Formula  Symmetry  Case  experiment  Functional  Remark  Result
Ga4Pd3Pt  R3  -  -  SevenNet-l3i5 (machine-learned potential)  -  VRH shear modulus G 24.43 GPa; modulus of elasticity (Hill average) 68.88 GPa; elastic tensor component C11 156.9 GPa; elastic tensor component C12 111.6 GPa; elastic tensor component C13 107.1 GPa; elastic tensor component C33 180.8 GPa
Mn2Fe4CoNi5  Pmm2  -0.5% uniaxial strain along [010]  -  PET-OMat-S (machine-learned potential)  -  mean atomic volume 11.1 Å³/atom
FeIO6Rb  P312  at 5 GPa  -  DFT (PBEsol)  -  magnetization M 0.22 μB/atom
Co3Cr  Pmmm  -  -  MEAM (force field)  without LO-TO splitting  maximum zone-center phonon frequency (no LO-TO splitting) 242 cm⁻¹
InN2SiTi4  P-6m2  -  -  DFT (PBEsol)  -  mean atomic volume 13.0 Å³/atom
C3H5N5  P21/c  at 2 GPa  -  r2SCAN+D4  -  theoretical smallest valence-to-conduction band gap at the same k-point 3.677 eV
CaPbF6  R-3  -  -  HSE06 hybrid DFT  doubtful  hole effective mass (harmonic mean over directions) 2.413 m_0
CaNiO2  P4/mmm  -  -  r2SCAN meta-GGA  doubtful  magnetization M 0.14 μB/atom
9R-barium metasilicate  -  +1.5% biaxial strain in the (0001) plane  -  TM  -  electron effective mass 0.40 m_0
Y2CoWO6  R-3  spins ferromagnetic  -  r2SCAN-L  -  magnetization M 0.30 μB/atom
Br2Pb2Se  R-3m  -  -  rev-vdW-DF2  -  K_0 22 GPa
MoNi3  Pmmn  +1.6% biaxial strain in the (001) plane  unstrained MoNi3 (Pmmn): volume = 11.90 Å³/atom (diffraction)  MACE-MPA-0 (machine-learned potential)  -  mean atomic volume 12.2 Å³/atom
Pd3SSe4Sn  P3m1  -  -  r2SCAN+rVV10  -  electronic density of states near the Fermi level (within about 0.2 eV) 0.387 states/eV per atom
Hf2PdNi3Al2  P3m1  -1.5% uniaxial strain along [11-20], other dimensions held  -  BEEF-vdW  -  electronic density of states near the Fermi level (within about 0.2 eV) 0.594 states/eV per atom
ZrPd2In5  I4/mmm  -  -  r2SCAN meta-GGA  doubtful: it includes the strain energy of another functional's geometry  E_f -0.46 eV/atom
Bi2NiRuTi2  I-42d  +1.6% biaxial strain in the (001) plane  -  PET-MAD-S 1.6 (machine-learned potential)  -  mean atomic volume 19.6 Å³/atom
MoSe4Te2V2  P-6m2  -  -  rev-vdW-DF2  -  electronic density of states near the Fermi level (within about 0.2 eV) 0.490 states/eV per atom; spin polarization near the Fermi level -36.56 %; maximum local spin moment 0.855 Bohr magnetons
B4BiP2Sb  P3m1  -  -  r2SCAN meta-GGA  -  E_f 0.27 eV/atom
Cu2NbSn4Zr  Cm  at 8 GPa  -  r2SCAN+rVV10  -  electronic density of states near the Fermi level (within about 0.4 eV) 0.289 states/eV per atom
Ba4SbI5  Immm  on the lattice of Ba4AsI5  -  HSE06 hybrid DFT  -  theoretical smallest valence-to-conduction band gap at the same k-point 1.876 eV
Ta5Ti3  Im-3m  on the lattice of Ta5W3  -  PET-OMat-S (machine-learned potential)  without LO-TO splitting  maximum zone-center phonon frequency (no LO-TO splitting) 210 cm⁻¹
Hf2NbS10Zr2  P3m1  -  -  HSE06+D3(BJ)  doubtful: it includes the strain energy of another functional's geometry  E_f -1.69 eV/atom
Lu2ZnSi2  Immm  -  -  r2SCAN meta-GGA  -  D_calc 8.345 g/cm3; mean NN distance 2.624 angstrom; cell parameter a 3.988 angstrom; unit-cell edge length b 5.565 angstrom; unit-cell edge length c 8.457 angstrom; mean bond length between the Zn site and its 4 nearest neighbours 2.556 angstrom
PdSi4Ti2Zr  Pm  +0.8% biaxial strain in the (010) plane  -  r2SCAN meta-GGA  -  mean atomic volume 15.7 Å³/atom